First-principles data

formula & space group & case & method & calculated band gap [eV] & observed \\
\hline
wurtzite ZnS & P6$_3$mc, #186 & P = 2 GPa & HSE & 3.43 & ZnS (2H, P63mc) at ambient pressure: band gap 3.91 eV (2 K, gap at Gamma) \\
monoclinic Nb$_4$VCrC$_2$N$_4$ & Cm, #8 & biaxial ε$_∥$ = +1.5%, (100) plane & optB88-vdW & 0.00 & - \\
tetragonal LiO & P4$_2$/mnm, #136 & biaxial ε$_∥$ = -1%, (001) plane & RS-DDH & 7.63 & unstrained LiO (P63/mmc): optical gap 3.0 eV (powder, 295 K, UV/Vis diffuse reflectance) \\
6R-PbI$_2$ & - & - & GW (G0W0@PBE) & 3.17 & PbI2 (hexagonal, P-3m1): band gap 2.3 eV (300 K, direct) \\
trigonal BeZn$_3$S$_3$Te & P3m1, #156 & - & BEEF-vdW & 0.34 & - \\
3R graphite (C) & - & biaxial ε$_∥$ = -3.6%, (0001) plane & r²SCAN & 0.00 & unstrained C (phase not stated): band gap 5.47 eV (300 K) \\
monoclinic NaTe & C2/m, #12 & - & HSE & 1.20 & - \\
trigonal Th$_2$N$_2$Se & P$\bar{3}$m1, #164 & - & HSE & 2.34 & - \\
Ca2Co4B4ON & Cmmm & -2.4% uniaxial strain along [100] & r²SCAN & 0.00 & - \\
monoclinic Ca$_2$CdBr$_6$ & C2/m, #12 & - & DD-RSH-CAM & 5.88 & - \\
MgZnSi2Sb4 & I-4 & - & r²SCAN & 0.80 & - \\
hexagonal ordered Sn$_{0.5}$Ge$_{0.5}$ & P$\bar{6}$m2, #187 & +0.75% strain applied along the [0001] axis & HSE & 0.00 & - \\
Bi2Te3-type In2Te3 & R-3m & - & DFT-LDA & 0.00 & In2Te3 (α, F-43m): band gap 1.2 eV (0 K) \\
Y4HfZrN6 & C2/m & - & WC & 0.00 & - \\
tetragonal HfPd$_3$Zn$_2$ & P4/mmm, #123 & lattice fixed to that of NbPd$_3$Zn$_2$ & DFT-LDA & 0.00 & - \\
cubic ordered LaSe$_{0.75}$S$_{0.25}$ & Pm$\bar{3}$m, #221 & lattice fixed to that of Y$_4$Se$_3$S & r²SCAN-L & 0.00 & - \\